Calculations on YLuAl2O6 in I-42m, No. 121 with MACE-MPA-0+D3(BJ) (machine-learned potential) yield a mean atomic volume of 10 Å³/atom.

Calculations on Mg2SnSiN4 in I-4, No. 82 ((001) biaxial strain, ε = +3%) with GGA-PBEsol yield a mean atomic volume of 12 Å³/atom.

Calculations on cesium chloride in Pm-3m, No. 221 ((110) biaxial strain, ε = -3%) with GGA-PBE (remark: without LO-TO splitting) yield a maximum zone-center phonon frequency (no LO-TO splitting) of 101 cm^-1. Experiment gives CsCl (Pm-3m) a highest zone-centre phonon of 101 cm⁻¹ (film, far-infrared transmission).

Calculations on MnFePd3Ni3 in Pmmm (at 1.5 GPa) with GGA-PBEsol yield a maximum distance from Pd to its first-shell neighbors of 2.688 Å and a (V − V0)/V0 of -0.737 %.

Calculations on LuRe2SiC in Cmcm, No. 63 with GGA-PBEsol yield a DOS within ~0.2 eV of EF of 0.432 states/eV per atom.

With GGA-PBEsol, we obtain for Al2GeSiO7 in Cm, No. 8 a theoretical energy band gap of 3.3 eV.

Calculations on molybdenum sulfide selenide in P-3m1, No. 164 with PBE+D3(BJ) yield a mean atomic volume of 18 Å³/atom.

With GGA-PBE, we obtain for PtSi4 in P4/nbm, No. 125 (remark: doubtful: the k-mesh, or the interpolation on it, may be too coarse) a DOS within ~0.2 eV of EF of 0.291 states/eV per atom.